Computed values

We ran optB88-vdW on Sc5AuCu4(101) surface (space group P4/mmm, #123) (12.7 Å slab) (remark: doubtful: it includes the strain energy of another functional's geometry) and found that its E_surf is 1.7 J/m2. When BaTeSe2 (space group C2/c) is calculated with PET-OMat-S (machine-learned potential), the B0 is 18 GPa. When Ta at the Nb position (Ta_Nb) (12-fold site) in Nb2B3 (space group C2/c, #15) (on 1 of 20 sublattice sites) is calculated with SOGGA, the electronic DOS in a window of about ±0.4 eV centered on the Fermi energy is 0.285 states/eV per atom. When Sc5Co4Ga (space group P4/mmm) is calculated with HSE06 hybrid DFT, the magnetic moment per atom is 0.2 μB/atom. Measurements on Ca2GeO4 (Pnma) find a volume of 14.46 Å³/atom (295 K, diffraction). When Ca2GeO4 (space group Fddd, #70) is calculated with HSE06 hybrid DFT, the cell volume per atom is 14 Å^3/atom. We ran DFT-LDA on the (110) surface of Sc5ZrRh4 (space group P4/mmm) (6.8 Å film) (remark: doubtful) and found that its electronic DOS in a window of about ±0.2 eV centered on the Fermi energy is 0.822 states/eV per atom. When a neutral Pb antisite on the Te site (Pb_Te) in Pb4S2SeTe (space group R-3m, #166) (relative to the pure elements, supercell of 32 atoms) is calculated with HSE06 hybrid DFT (remark: doubtful: it includes the strain energy of another functional's geometry), the ΔEf is 2.8 eV. We ran DFT (PBEsol) on Ga at the Ge position (Ga_Ge) in LaCu3Ge2 (space group P63/mmc, #194) (on 1 of 12 sublattice sites) and found that its electronic DOS in a window of about ±0.4 eV centered on the Fermi energy is 0.405 states/eV per atom. When TiCoAl2(11-20) surface (space group R-3m, #166) (6.9 Å slab) is calculated with r2SCAN meta-GGA, the E_surf is 1.5 J/m2. When V5SeS3 (space group Cm, #8) is calculated with r2SCAN meta-GGA, the E_f is -1.0 eV per atom. We ran DFT (PBEsol) on BaSrSe2O8 (space group R-3, #148) and found that its E_f is -1.7 eV per atom. When Sn at the Al position (Sn_Al) in Heusler TiCu2Al (on 1 of 8 sublattice sites) is calculated with r2SCAN meta-GGA, the electronic DOS in a window of about ±0.4 eV centered on the Fermi energy is 0.444 states/eV per atom. When Fe at the Zr position (Fe_Zr) (12-fold site) in Zr5Te4 (space group I4/m, #87) (on 1 of 15 sublattice sites) is calculated with PBEsol+DMFT, the highest long-lived on-site d-electron moment in the paramagnetic (PM) phase is 2.365 μB and the instantaneous d-shell moment (maximum over sites) is 2.592 μB. When the (10-10) surface of Pb2Sn4S3Se3 (space group P-3m1) (7.2 Å film) is calculated with r2SCAN+rVV10, the E_vac − E_VBM is 4.9 eV. When AgFeRh4AlGa (space group I-4m2, #119) is calculated with HSE06 hybrid DFT (remark: doubtful: it includes the strain energy of another functional's geometry), the alloy formation enthalpy from the P4/mmm parent compounds AgFeRh4Al2 and AgFeRh4Ga2 is -0.723 meV atom⁻¹. When a neutral Al antisite on the Ga site (Al_Ga) (site 1 of 2) in Ga3AlN4 (space group I-42m, #121) (32 atoms per supercell) is calculated with r2SCAN meta-GGA, the mean radial shift ⟨Δr⟩ of the defect's first neighbours (negative if inward) is -0.052 Å and the max. displacement of host atoms is 0.053 Å. We ran HSEsol on Na2ZnSnS4 (space group I-42m, #121) (remark: doubtful) and found that its harmonic average of the effective mass of holes over crystal directions is 1.517 mₑ. We ran DFT (PBEsol) on a neutral vacancy on the Ni sublattice (V_Ni) in NbCoNiAl (space group F-43m, #216) (relative to the pure elements, supercell of 32 atoms) and found that its ΔEf is 0.8 eV. We ran DFT (PBEsol) on Nb2VMo(110) surface (space group Fm-3m, #225) (6.7 Å slab) and found that its WF is 4.7 eV. When Zr substituting for Ca in CaIr2Sn2 (space group Cmme) (1 in 6) is calculated with HSE03, the electronic DOS in a window of about ±0.4 eV centered on the Fermi energy is 0.355 states/eV per atom. We ran r2SCAN meta-GGA on a neutral Pd vacancy in SrPd3CuB (space group P6/mmm) (36-atom cell) and found that its electronic DOS in a window of about ±0.4 eV centered on the Fermi energy is 0.302 states/eV per atom. We ran PET-MAD-S 1.6+D3(BJ) (machine-learned potential) on InAl4P2Sb3 (space group Cm) and found that its Voigt–Reuss–Hill shear modulus is 31.97 GPa, its Young's modulus (Voigt–Reuss–Hill average) is 81.53 GPa, its frequency of the highest optical mode at Γ in the computed cell is 404.4 cm⁻¹, its Poisson's ratio (Voigt–Reuss–Hill average) is 0.275, its Vickers hardness (empirical model) is 4.828 GPa and its longitudinal sound velocity vl (polycrystalline) is 4.977 km/s. We ran DFT (PBEsol) on Au substituting for Al (site 4 of 4) in Mo3Al8 (space group C2/m) (1 in 24) and found that its substitutional energy is 1.4 eV. Measurements on As2Se3 (P21/c) find a volume of 25.62 Å³/atom (diffraction). We ran PET-MAD-S 1.6+D3(BJ) (machine-learned potential) on As2Se3 (space group P-3m1, #164) and found that its cell volume per atom is 23 Å^3/atom. We ran r2SCAN meta-GGA on Ba2Ti3Se8(110) surface (space group C2/m, #12) (19.8 Å slab) and found that its average nearest-neighbor distance ⟨dNN⟩ is 2.593 Å, its slab thickness between the outermost nuclei is 18.12 Å and its shortest nearest-neighbor distance is 2.385 Å. When ZrTiSi4(010) surface (space group P-1, #2) (5.0 Å slab) is calculated with HSEsol, the WF is 4.2 eV. We ran DFT (PBEsol) on NiCuAl4(10-10) surface (space group P-3m1, #164) (9.8 Å slab) and found that its electronic DOS in a window of about ±0.2 eV centered on the Fermi energy is 0.418 states/eV per atom. We ran r2SCAN meta-GGA on Li at the Ni position (Li_Ni) in ZrNi2Si2 (space group I4/mmm, #139) (on 1 of 10 sublattice sites) and found that its electronic DOS in a window of about ±0.4 eV centered on the Fermi energy is 0.502 states/eV per atom. When a neutral Te-on-Tl antisite in TlAsTe2 (space group R3m) (28-atom cell, from the pure elements) is calculated with rev-vdW-DF2 (remark: doubtful: it includes the strain energy of another functional's geometry), the ΔEf is 1.1 eV. We ran DFT (PBEsol) on TiVAl2(100) surface (space group I4/mmm, #139) (9.6 Å slab) and found that its WF is 4.3 eV. When ThIn2PbTe4 (space group P2/m) is calculated with HSE06 hybrid DFT, the theoretical widest band gap in the vicinity of the Fermi level is 0.808 eV and the theoretical electronic gap between occupied and empty levels is 0.808 eV. We ran HSE06 hybrid DFT on Ga at the Al position (Ga_Al) (12-fold site) in Y2PdCuAl4 (space group Amm2, #38) (on 1 of 16 sublattice sites) and found that its electronic DOS in a window of about ±0.4 eV centered on the Fermi energy is 0.247 states/eV per atom.